Simulation summary

1. rutile GeO2 [P42/mnm], +1.5% biaxial strain in the (110) plane: DFT (PBE) computed direct gap E_g,dir 0.878 eV; vs experiment: unstrained GeO2 (rutile, P42/mnm): band gap 4.68 eV
2. LaYAl2O6 [R32], +3.6% uniaxial strain along [11-20], other dimensions held: DFT (r2SCAN) stress along the uniaxial loading direction (positive for tension) 12.03 GPa
3. orthorhombic NaH2N, under uniaxial strain of +4.5% in the [001] direction, other dimensions fixed: DFT (PBEsol) ⟨d_NN⟩ 1.382 Å, minimum distance from N to its nearest neighbors 1.035 Å, longest N bond length in the first coordination shell 1.035 Å
4. indium gallium aluminum phosphide (InGa3AlP5) [R3m, #160]: DFT (PBEsol) V/N 21 Å³/atom
5. Li3Ni2SbO6 [C2/m]: AM05 heat of formation -1.4 eV atom⁻¹
6. antimony sulfobromide [Pnma, #62], (010)-plane biaxial strain: +2%: PBE+D3 computed band gap E_g 1.7 eV; vs experiment: unstrained SbSBr (Pnma): band gap 2.2 eV (single crystal, photoconductivity spectrum)
7. ZrTi2SnO8 [Imm2]: DFT (PBE) V/N 12 Å³/atom
8. AuAlSn2 intermetallic [P-3m1, #164]: WC lowest ω_opt(Γ) (< 0 if imaginary) 78.84 cm-1
9. Fe2PtNi intermetallic [Cmmm, #65], -3% axial strain in the [001] direction: DFT (PBE) lattice constant a 5.203 Å, unit cell dimension b 7.522 Å, lattice parameter c 2.567 Å, density 12.08 g cm⁻³, ⟨d_NN⟩ 2.567 Å, minimum distance from Ni to its nearest neighbors 2.567 Å
10. scandium indium gallium nitride (Sc3InGa2N6) [C2, #5], same cell size and shape as Sc3InAl2N6: DFT (r2SCAN) m_e* 0.54 m₀
11. Pd [Fm-3m]: DFT (PBEsol) K_0 205 GPa; vs experiment: bulk modulus 189 GPa (fcc)
12. lanthanum scandate [P3m1, #156], 8 GPa: SevenNet-l3i5+D3(BJ) (machine-learned potential) V/N 13 Å³/atom; vs experiment: LaScO3 (Pnma) at ambient pressure: volume 13.31 Å³/atom (diffraction)
13. hafnium tungsten oxide (HfWO5) [I4mm, #107]: vdW-DF-cx (remark: doubtful) hole eff. mass (directional harmonic avg.) 1.599 m₀
14. calcium zirconium titanium oxide (Ca2ZrTiO6) [Amm2, #38]: hybrid DFT (HSE06) computed band gap E_g 4.6 eV
15. ZrHfGe2O8 [P2, #3], shear strain of +2.25% between the [010] and [001] directions: PET-OMAD-S (machine-learned potential) E_strain 0.828 meV atom⁻¹, shear stress 1.053 GPa
16. bismuth scandium aluminum oxide (Bi2ScAlO6) [P-6m2, #187]: DFT (PBE) m_e* 0.29 m₀
17. AgLiBaGeSe4 [I-4, #82], under uniaxial strain of +3% in the [001] direction, other dimensions fixed: DFT (r2SCAN) lowest ω_opt(Γ) (< 0 if imaginary) 36.58 cm-1
18. HfZr3 [Pmmm]: PET-OMat-S (machine-learned potential) heat of formation 0.0 eV atom⁻¹
19. GeSi2O6 [C222], +2.25% biaxial strain in the (001) plane: DFT (PBE) lattice constant a 5.278 Å, unit cell dimension b 9.301 Å, lattice parameter c 5.532 Å, density 2.749 g cm⁻³, ⟨d_NN⟩ 1.642 Å, minimum distance from Ge to its nearest neighbors 1.750 Å
20. Bi4NO4I [C2/m, #12]: DFT (PBEsol) density 9.357 g cm⁻³, ⟨d_NN⟩ 2.331 Å, lattice constant a 12.07 Å, unit cell dimension b 3.634 Å, lattice parameter c 8.601 Å, cell angle beta (conventional cell) 101.7 °
21. cadmium manganese oxide (CdMnO2) [R-3m, #166], (0001)-plane biaxial strain: -2.4%: AM05 (remark: doubtful) near-Fermi-level density of states (DOS, window half-width ≈ 0.2 eV) 0.193 states/eV per atom, spin polarisation in the vicinity of the Fermi level 83.41 %
22. Li2FCl [P4/mmm, #123]: HSE06@PBE computed band gap E_g 7.9 eV
23. AuF2 [Pbca]: rVV10 near-Fermi-level density of states (DOS, window half-width ≈ 0.4 eV) 0.446 states/eV per atom, highest phonon frequency at q = 0 for the cell used in the calculation 458.1 cm-1
24. iron palladium [R-3m, #166], (0001)-plane biaxial strain: -1%: DFT (PBEsol) lattice constant a 2.653 Å, lattice parameter c 12.97 Å, density 10.22 g cm⁻³, ⟨d_NN⟩ 2.650 Å, minimum distance from Pd to its nearest neighbors 2.650 Å, longest Pd bond length in the first coordination shell 2.653 Å